{"formula": "Cr2SiO4", "sg": "Fddd", "xc": "r2SCAN+U", "a-axis length [Å]": 5.686, "b lattice parameter [Å]": 9.687, "lattice parameter c [Å]": 11.179, "experimental value": "a = 5.701, b = 9.585, c = 11.165 Å (diffraction, on the paper's own axes)"}
{"formula": "cotunnite-type SnCl2", "sg": "Pnma", "xc": "vdW-DF-cx", "a-axis length [Å]": 7.652, "b lattice parameter [Å]": 4.351, "lattice parameter c [Å]": 9.149, "experimental value": "a = 7.793, b = 4.43, c = 9.207 Å (diffraction, on the paper's own axes)"}
{"formula": "Na2Mg(CO3)2", "sg": "R-3", "xc": "r2SCAN0", "a-axis length [Å]": 4.895, "lattice parameter c [Å]": 16.188, "experimental value": "a = 4.942, c = 16.406 Å (single crystal, single-crystal X-ray diffraction)"}
{"formula": "rock-salt europium monotelluride", "xc": "rVV10", "a-axis length [Å]": 6.536, "experimental value": "a = 6.598 Å (298.15 K)"}
{"formula": "beta-BiKSe₂", "xc": "DFT-PBEsol", "a-axis length [Å]": 4.241, "lattice parameter c [Å]": 22.936, "experimental value": "a = 4.264, c = 23.029 Å (298 K, synchrotron powder diffraction)"}
{"formula": "VCuRb₂S₄", "sg": "No. 70", "xc": "HSEsol", "a-axis length [Å]": 5.389, "b lattice parameter [Å]": 13.279, "lattice parameter c [Å]": 23.228, "experimental value": "a = 5.448, b = 13.31, c = 23.431 Å (293 K, diffraction, on the paper's own axes)"}
{"formula": "cubic boron monoarsenide", "sg": "No. 216", "xc": "PBE0", "a-axis length [Å]": 4.771, "experimental value": "a = 4.78 Å (zincblende, 298 K)"}
{"formula": "half-Heusler TiCoSb", "sg": "F-43m", "xc": "OFR2", "a-axis length [Å]": 5.830, "experimental value": "a = 5.872 Å (MgAgAs type (half-Heusler))"}